{"compound": "ordered Cd0.25Zn0.75S0.5Te0.5", "space_group": "P-4m2, no. 115", "method": "hybrid DFT (HSE06)", "calculated widest gap near the Fermi level [eV]": 1.838, "calculated gap between filled and empty levels [eV]": 1.838}
{"compound": "MgCd6Te7", "space_group": "Cm", "system": "Sb substituting for Cd (site 3 of 3), 1 in 12", "method": "DD-r2SCANH", "calculated widest gap near the Fermi level [eV]": 1.357, "calculated gap between filled and empty levels [eV]": 1.357, "net spin moment of the cell [μB]": 1, "largest spin moment on one atom [μB]": 0.436}
{"compound": "Ga6NP3As2", "space_group": "P1, no. 1", "system": "neutral V_As (site 1 of 2), 24-atom simulation cell", "method": "DFT (r2SCAN)", "calculated widest gap near the Fermi level [eV]": 0.283, "calculated gap between filled and empty levels [eV]": 0.000}
{"compound": "SrYCuSeTe2", "space_group": "Cmcm", "system": "Br substituting for Te, 1 in 12", "method": "DFT (r2SCAN)", "calculated widest gap near the Fermi level [eV]": 0.960, "calculated gap between filled and empty levels [eV]": 0.000}
{"compound": "RbAg3Se2", "space_group": "P-3m1", "system": "Cl substituting for Se, 1 in 12", "method": "DD-r2SCANH", "remark": "doubtful", "calculated widest gap near the Fermi level [eV]": 1.566}
{"compound": "CaZnO2", "space_group": "Pnma", "system": "Ag substituting for Ca, 1 in 8", "method": "r2SCAN+rVV10", "calculated widest gap near the Fermi level [eV]": 1.744, "calculated gap between filled and empty levels [eV]": 0.306}
{"compound": "GaAl5P3As3", "space_group": "Pmm2", "method": "DSH", "calculated widest gap near the Fermi level [eV]": 2.264, "calculated gap between filled and empty levels [eV]": 2.264}
{"compound": "Li2HfTeO6", "space_group": "R3, no. 146", "measured": "band gap 3.98 eV (powder)", "method": "hybrid DFT (HSE06)", "calculated widest gap near the Fermi level [eV]": 5.104, "calculated gap between filled and empty levels [eV]": 5.104}